Simulation summary

| Crystal | Symmetry | Case | Functional | Remark | Average volume per atom [Å3/atom] | experiment |
|---|---|---|---|---|---|---|
| platinum | Fm-3m | (110) biaxial strain, ε = +1% | r²SCAN+SOC | - | 15 | unstrained Pt (Fm-3m): volume 15.09 Å³/atom (diffraction) |
| Au3In2Sn | R32 | - | r²SCAN+SOC | - | 22 | - |
| rubidium dichloroiodate | P63/mmc | - | PBEsol+D3(BJ) | - | 43 | - |
| tetragonal lanthanum orthovanadate | I41/amd | - | OFR2 | - | 15 | LaVO4 (P21/c): volume 13.91 Å³/atom (diffraction) |
| MgCd2O3 | P-3m1 | (0001) biaxial strain, ε = +0.75% | r2SCAN meta-GGA | - | 12 | - |
| Mg3WAs3 | Cmcm | - | DFT (PBEsol) | - | 20 | - |
| CoPdNi4 | Cmmm | (001) biaxial strain, ε = +0.75% | HISS | doubtful: it relaxed to a cell whose proportions differ from the given one's by over 8% | 13 | - |
| CsRb3C4N4 | Fmm2 | - | r2SCAN meta-GGA | - | 28 | - |
| W3Co | Pm-3n | - | r2SCAN meta-GGA | - | 15 | - |
| Ca3Sn2PbSe6 | C2/m | - | MS-PBEl | - | 28 | - |
| BaNi2P2 | I4/mmm | at 4.5 GPa | AM05 | - | 17 | - |
| La2Al3Si | Pmm2 | - | r²SCAN+D3(BJ) | - | 24 | - |